Computed values

formula, space group, case, method, remark, result, observed
ordered Cd0.2Zn0.8Te, P3m1, -, r²SCAN+rVV10, -, volume per atom 29.4 Å3/atom, -
ordered In0.5Ga0.5Sb, P-4m2, +1.8% [110]/[001] shear strain, SOGGA, without LO-TO splitting, ω_max(Γ) 209 cm⁻¹, -
RuPdZnGa intermetallic, Pmmm, -, r²SCAN, -, volume per atom 13.7 Å3/atom, -
GaSeF, P21/m, -, r²SCAN+D3(BJ), without LO-TO splitting, ω_max(Γ) 642 cm⁻¹, -
Ir2PdGa3 intermetallic, P4/mmm, -, MN12-SX, -, average DOS within approximately ±0.2 eV of the Fermi level 0.178 states/eV per atom, -
Ni5Pb intermetallic, R32, -, MACE-MPA-0 (machine-learned potential), -, B0 153 GPa, -
calcium zirconium hydride (CaZrH6), Fm-3m, -, GGA-PBEsol, -, volume per atom 17.7 Å3/atom, -
Hf2Ti2C, P-3m1, on the lattice of Hf2Ti2O, GGA-PBEsol, -, average DOS within approximately ±0.2 eV of the Fermi level 0.686 states/eV per atom, -
CdInAsS, R3m, on the lattice of CdInPS, HSE, -, theoretical lowest direct band-gap energy E_dir 0.833 eV, -
Sc2CuZn3 intermetallic, R-3m, -, r²SCAN, -, theoretical E_gap 0.00 eV, -
Cd2TeO, P-4m2, -, GGA-PBEsol, -, average DOS within approximately ±0.4 eV of the Fermi level 0.245 states/eV per atom, -
ordered CaCuAs0.5Sb0.5, P-6m2, (10-10)-plane biaxial strain: +2.4%, LDA, -, theoretical E_gap 0.00 eV, -
LaIr2B2N, I4/mmm, +0.8% [001] uniaxial strain, r²SCAN+rVV10+SOC, -, average DOS within approximately ±0.2 eV of the Fermi level 0.191 states/eV per atom; strain energy 0.585 meV per atom; uniaxial stress σ (positive in tension) 1.897 GPa, -
RbCdAs, P4/nmm, -, GGA-PBEsol, doubtful: the gap is so narrow that the bands may be crossed or inverted, theoretical lowest direct band-gap energy E_dir 0.182 eV, -
Hf3InN, Pm-3m, on the lattice of Ti3InN, HISS, -, theoretical E_gap 0.00 eV, -
Mo2Ru3Al2Rh intermetallic, Amm2, -, r²SCAN+SOC, -, average DOS within approximately ±0.2 eV of the Fermi level 0.500 states/eV per atom, -
Sn3Pb2SeTe4, C2/m, -, GGA-PBEsol, -, B0 47 GPa, -
Heusler NbRu2Ga, Fm-3m, -, HSE, -, volume per atom 14.4 Å3/atom, -
Ti3MoCu2 intermetallic, P-3m1, -, r²SCAN, -, volume per atom 14.7 Å3/atom, -
PtCu2Al intermetallic, I-4m2, -, HSE, without LO-TO splitting, ω_max(Γ) 276 cm⁻¹, -
lanthanum rhodium antimonide (La2Rh2Sb), Immm, -, GGA-PBEsol, -, B0 104 GPa, -
BaMg2Sb2, I4/mmm, -, HSEsol, -, volume per atom 29.9 Å3/atom, BaMg2Sb2 (P-3m1): volume = 31.92 Å³/atom (diffraction)
Ni3Pd intermetallic, Pm-3m, fixed Ni3Fe cell, r²SCAN, -, mean distance to the closest neighbouring atom 2.485 angstrom; average distance from the Pd site to its 12 nearest neighbors 2.485 angstrom, -
Cs2OsO2F4, C2/m, -, GGA-PBEsol, doubtful, static dielectric constant ε0 8.6, -